1. CuIr$_{4}$RuW$_{2}$ (P3m1, #156): DFT-r2SCAN D(E) averaged from about 0.2 eV below to about 0.2 eV above E$_{F}$ 0.708 states/eV per atom
2. PdPtLa$_{2}$ (R$\bar{3}$m, #166), (11$\bar{2}$0)-oriented surface, 8.4 Å film: DFT-PBEsol D(E) averaged from about 0.2 eV below to about 0.2 eV above E$_{F}$ 0.701 states/eV per atom
3. Ni$_{4}$SrP$_{2}$ (Cmmm, #65), (110)-oriented surface, 14.9 Å film: SG4 D(E) averaged from about 0.2 eV below to about 0.2 eV above E$_{F}$ 0.839 states/eV per atom
4. IrFe$_{7}$ (I4/mmm, #139): BEEF-vdW D(E) averaged from about 0.2 eV below to about 0.2 eV above E$_{F}$ 0.781 states/eV per atom, spin polarization ratio near the Fermi energy 20.72 %, maximum local spin moment 2.599 Bohr magnetons
5. ZrHf$_{2}$N (Pnna, #52), (100)-oriented surface, 11.1 Å film: DFT-PBEsol D(E) averaged from about 0.2 eV below to about 0.2 eV above E$_{F}$ 0.951 states/eV per atom
6. Ga$_{3}$ZnY$_{4}$ (Imm2, #44), (010)-oriented surface, 8.6 Å film: DFT-HSE06 D(E) averaged from about 0.2 eV below to about 0.2 eV above E$_{F}$ 0.717 states/eV per atom
7. LaSrO$_{4}$ (Cm, #8), (010)-oriented surface, 10.1 Å film: HISS D(E) averaged from about 0.2 eV below to about 0.2 eV above E$_{F}$ 0.451 states/eV per atom
8. Mn$_{3}$Sr$_{2}$As$_{2}$O$_{2}$ (I4/mmm, #139): vdW-DF D(E) averaged from about 0.2 eV below to about 0.2 eV above E$_{F}$ 0.460 states/eV per atom, spin polarization ratio near the Fermi energy -15.50 %, maximum local spin moment 3.516 Bohr magnetons [experiment: ordered moment = 3.5 μB (for Mn, 4 K, neutron powder diffraction)]
9. Sr6Sb3O2 (I4/mmm), (101) surface, 14.6 Å film: DFT-r2SCAN D(E) averaged from about 0.2 eV below to about 0.2 eV above E$_{F}$ 0.615 states/eV per atom
10. GaPtSi (P4/nmm, #129), (100)-oriented surface, 10.2 Å film: DFT-r2SCAN (remark: doubtful) D(E) averaged from about 0.2 eV below to about 0.2 eV above E$_{F}$ 0.393 states/eV per atom
11. Pt$_{2}$Fe (P6$_{3}$/mmc, #194), (10$\bar{1}$0)-oriented surface, 14.9 Å film: HSEsol D(E) averaged from about 0.2 eV below to about 0.2 eV above E$_{F}$ 0.351 states/eV per atom, spin polarization ratio near the Fermi energy -27.87 %, maximum local spin moment 3.701 Bohr magnetons
12. NiGe4 (P4/nbm), (101) surface, 5.7 Å film: DFT-PBEsol D(E) averaged from about 0.2 eV below to about 0.2 eV above E$_{F}$ 0.415 states/eV per atom
13. BaSr3Zn2 (P4mm), (110) surface, 5.5 Å film: DFT-HSE06 (remark: doubtful) D(E) averaged from about 0.2 eV below to about 0.2 eV above E$_{F}$ 0.822 states/eV per atom
14. Pd$_{3}$Ca$_{2}$ (P4/mbm, #127), (101)-oriented surface, 10.7 Å film: DFT-PBEsol D(E) averaged from about 0.2 eV below to about 0.2 eV above E$_{F}$ 0.371 states/eV per atom
15. Pt3Pd2 (I4/mmm): DFT-PBEsol D(E) averaged from about 0.2 eV below to about 0.2 eV above E$_{F}$ 1.863 states/eV per atom, modulus of rigidity (Hill average) 66.65 GPa, Hill-averaged Young's modulus 183.9 GPa, single-crystal elastic constant C11 368.5 GPa, single-crystal elastic constant C12 179.9 GPa, single-crystal elastic constant C13 222.4 GPa
16. NbIr (Pmma), (100) surface, 20.5 Å film: rev-vdW-DF2 D(E) averaged from about 0.2 eV below to about 0.2 eV above E$_{F}$ 0.697 states/eV per atom